Calculated properties

PET-MAD-S 1.6+D3(BJ) (machine-learned potential) predicts that rock-salt BaO [Fm-3m] (at 2 GPa) (remark: without LO-TO splitting) has a top zone-centre optical mode of 135 cm⁻¹. Experimentally, BaO (Fm-3m) at ambient pressure has a highest zone-centre phonon of 146 cm⁻¹ (infrared TO mode).

PET-MAD-S 1.6 (machine-learned potential) gives a sheet of InGaS2 (remark: without LO-TO splitting) a top zone-centre optical mode of 332 cm⁻¹.

CHGNet 0.3.0 (machine-learned potential) gives Cu3Au-type Pt3Zn (remark: without LO-TO splitting) a top zone-centre optical mode of 142 cm⁻¹.

MACE-MPA-0 (machine-learned potential) predicts that beta-tin Si (remark: without LO-TO splitting) has a top zone-centre optical mode of 256 cm⁻¹. Measurements on Si (diamond cubic, Fd-3m) find a highest zone-centre phonon of 520 cm⁻¹ (single crystal, micro-Raman).

SevenNet-l3i5 (machine-learned potential) predicts that RuNiAl2 [P21] (remark: without LO-TO splitting) has a top zone-centre optical mode of 357 cm⁻¹.

PBE gives Ba2HfPbO6 [P4/mmm, no. 123] (remark: without LO-TO splitting) a top zone-centre optical mode of 659 cm⁻¹.

PET-MAD-S 1.6 (machine-learned potential) predicts that Li2HfWS6 [R3, no. 146] (remark: without LO-TO splitting) has a top zone-centre optical mode of 460 cm⁻¹.

PBEsol predicts that InCu7O4 [C2/m, no. 12] (under biaxial strain of +0.75% in the (001) plane) (remark: without LO-TO splitting) has a top zone-centre optical mode of 651 cm⁻¹.